First-principles data

With DFT-PBEsol, we obtain for AgPb<sub>3</sub> (I4/mmm, #139) (biaxially strained by -0.75% in the (100) plane) a mean atomic volume of 26.5 Å^3/atom.

Calculations on Eu<sub>3</sub>SrTa<sub>4</sub>O<sub>14</sub> (Immm, #71) with PBE+U yield a highest spin moment of any atom of 6.730 Bohr magnetons.

Calculations on CsGaS2-mC16 (C2/c) (+1.2% biaxial strain in the (001) plane) with DFT (LDA) (remark: doubtful: it includes the strain energy of another functional's geometry) yield a strain energy of 7.034 meV/atom.

Calculations on a two-dimensional crystal of SnZn<sub>3</sub>S<sub>2</sub>Se<sub>2</sub> with DFT-PBE yield an average nearest-neighbor distance of 2.453 angstrom, a z<sub>max</sub> − z<sub>min</sub> of the atomic positions of 3.178 angstrom, a unit cell dimension a of 3.849 angstrom, a unit-cell parameter b of 7.472 angstrom and a mean Zn-site bond distance (CN = 3) of 2.465 angstrom.

Calculations on EuCo<sub>4</sub>Al (P6/mmm, #191) with PBE+U yield a unit cell dimension a of 8.826 angstrom and a c-axis length of 3.980 angstrom.

Calculations on ordered Al<sub>0.75</sub>In<sub>0.25</sub>As (P-43m, #215) (under uniaxial strain of -0.5% in the [110] direction) with DFT-PBE (remark: without LO-TO splitting) yield a highest phonon wavenumber at q = 0 (without LO–TO splitting) of 353 1/cm.

With DFT-r2SCAN, we obtain for Na<sub>2</sub>MgMn<sub>3</sub>O<sub>8</sub> (R-3m, #166) a net magnetization of 0.64 μB per atom.

With LDA+U, we obtain for a two-dimensional crystal of CrMoO<sub>6</sub> (in-plane ε<sub>xx</sub> = ε<sub>yy</sub> = -1%) an electron effective mass m* of 0.82 mₑ.

With DFT (LDA), we obtain for L10 FePt (P4/mmm) (-1% biaxial strain in the (001) plane) a net magnetization of 1.49 μB per atom. In experiments on unstrained FePt (P4/mmm), the net moment is 1.7 μB/atom.

With rev-vdW-DF2, we obtain for Si<sub>5</sub>C<sub>7</sub> (Amm2, #38) a longest C bond length in the first coordination shell of 1.759 angstrom.

With DFT-PBE, we obtain for Ti<sub>2</sub>Mo<sub>2</sub>C<sub>3</sub>Si (P6<sub>3</sub>/mmc, #194) a formation energy per atom of -0.44 eV per atom.

With MACE-MPA-0 (machine-learned potential), we obtain for Mn5C2 (C2/c) (-3% biaxial strain in the (001) plane) a strain energy of 18.54 meV/atom and a mean in-plane stress (negative in compression) of -11.23 GPa.

Calculations on Li<sub>8</sub>PtO<sub>6</sub> (R-3, #148) with DFT-r2SCAN yield a mean atomic volume of 8.4 Å^3/atom.

Calculations on TiTaCN (R3m, #160) with DFT-r2SCAN yield a mean atomic volume of 10.4 Å^3/atom.

Calculations on ordered In<sub>0.5</sub>Ga<sub>0.5</sub>Bi (R-3m, #166) with PET-MAD-S 1.6 (machine-learned potential) yield a formation energy per atom of 0.10 eV per atom.

Calculations on InAl<sub>5</sub>N<sub>6</sub> (Cm, #8) (biaxially strained by +1.2% in the (100) plane) with vdW-DF-cx yield an electron effective mass m* of 0.30 mₑ.

With DFT-PBE, we obtain for GaAlPSb (Pmm2) a formation energy per atom of -0.27 eV per atom.

With LAK, we obtain for InCu<sub>2</sub>AuSn<sub>2</sub> (I4mm, #107) (remark: doubtful: it includes the strain energy of another functional's geometry) a formation energy per atom of 0.13 eV per atom.

With DFT-r2SCAN, we obtain for Cd<sub>2</sub>YNbO<sub>6</sub> (Fm-3m, #225) a frequency of the lowest Γ-point optical mode (negative values denote imaginary frequencies) of -307.9 1/cm.

Calculations on Hf<sub>2</sub>Ti<sub>2</sub>AlN<sub>3</sub> (P-3m1, #164) with PET-OMat-S (machine-learned potential) yield a mean atomic volume of 12.6 Å^3/atom.

With DFT-PBE, we obtain for MgZn<sub>2</sub>S<sub>2</sub>Se (P3m1, #156) (biaxially strained by +1.5% in the (0001) plane) an out-of-plane strain ε<sub>⊥</sub> for the (0001) orientation of -0.955 %.

With DFT-PBE, we obtain for rutile hafnium(IV) oxide a calculated energy band gap of 4.05 eV. In experiments on HfO2 (phase not stated), the band gap is 5.8 eV.

Calculations on spinel dicadmium stannate with DFT-PBE yield a formation energy per atom of -1.21 eV per atom.

Calculations on MgCuPBr (R3m) (on the lattice of MgCuPCl) with PBE+D3(BJ) yield a D(E) averaged from about 0.2 eV below to about 0.2 eV above E<sub>F</sub> of 0.285 states/eV per atom and a ⟨v<sub>F</sub>⟩ of 5.801 10⁵ m/s.